First-principles data

We ran r2SCAN meta-GGA on the Ta-Ti compound TaTi (P4/nmm) (biaxial ε∥ = -1.5%, (100) plane) and found that its density of states within about 0.2 eV of the Fermi level is 1.762 states/eV per atom, its mean Fermi velocity is 3.382 10⁵ m/s, its energy relative to the unstrained cell is 4.431 meV/atom and its mean in-plane stress, positive in tension is -2.428 GPa.
We ran MACE-MPA-0 (machine-learned potential) on In₅GaSb₆ (indium gallium antimonide) (C222) (biaxial ε∥ = +3%, (010) plane) and found that its volume is 35.7 Å³ per atom.
When TaSiNi12Ga2 (I4/mmm) is calculated with MACE-MPA-0 (machine-learned potential) (remark: without LO-TO splitting), the top optical phonon is 276 cm⁻¹.
We ran r2SCAN meta-GGA on the Y-Mn-Co-Sn compound Y₂Mn₃CoSn₄ (P4̄m2) and found that its net moment is 1.31 μB per atom.
We ran PET-MAD-S 1.6 (machine-learned potential) on the Sr-Ga-Sn compound Sr₅Ga₅Sn (P6̄m2) and found that its shear modulus (Hill average) is 24.49 GPa, its Young's modulus (Hill average) is 60.28 GPa, its elastic constant C11 is 65.81 GPa, its elastic constant C12 is 21.34 GPa, its elastic constant C13 is 20.56 GPa and its elastic constant C33 is 80.44 GPa.
When Zr₅Al₂C₃ (zirconium aluminum carbide) (R3̄m) is calculated with PET-OMAD-S (machine-learned potential), the bulk modulus is 124 GPa.
When the Au-Ag compound AuAg₄ (I4/mmm) is calculated with DFT (PBEsol), the elastic constant C33 is 155.1 GPa, the elastic constant C44 is 50.73 GPa, the Poisson's ratio (Hill average) is 0.379, the longitudinal speed of sound in a polycrystal is 3.745 km/s, the transverse speed of sound in a polycrystal is 1.653 km/s and the elastic Debye temperature is 217.3 K.
We ran DFT-LDA on the Fe-Pt-Ni compound FePt₃Ni₄ (Immm) and found that its net moment is 0.84 μB per atom.
When SiF₄ (I4̄3m) is calculated with r²SCAN+D3(BJ) (remark: doubtful: two programs disagree under rVV10), the volume is 14.8 Å³ per atom. As measured, SiF4 (I-43m) has a volume of 15.83 Å³/atom (diffraction).
We ran r2SCAN meta-GGA on SrNa₄CSe (P6̄m2) and found that its volume is 24.4 Å³ per atom.
We ran DFT (PBEsol) on Cs₂PbTe₂ (cesium lead telluride) (Ibam) and found that its calculated smallest direct gap is 1.645 eV.
When AgGeBi₂Te₄ (P2/m) (pressurized to 2 GPa) is calculated with r2SCAN meta-GGA, the density of states within about 0.2 eV of the Fermi level is 0.554 states/eV per atom.
We ran WC on BaTiSe₃ (barium titanium selenide) (Pm3̄m) and found that its calculated band gap is 0.00 eV. Experiment gives BaTiSe3 (P31c) a band gap of 0.2 eV (lowest absorption edge in polarised infrared transmission).
When SiGe₂ (P6₂22) is calculated with OFR2, the density of states within about 0.2 eV of the Fermi level is 0.420 states/eV per atom.
We ran DFT (PBEsol) on the Ca-Ga-In compound CaGaIn (P6₃/mmc) and found that its density is 5.312 g/cm³, its mean distance to the nearest neighbour is 2.883 Å, its lattice constant a is 4.692 Å, its lattice constant c is 14.73 Å and its mean distance from the In site to its 3 nearest neighbours is 2.718 Å.
We ran SG4 on the Ba-Au-Sn compound BaAuSn (P6̄m2) and found that its calculated band gap is 0.00 eV.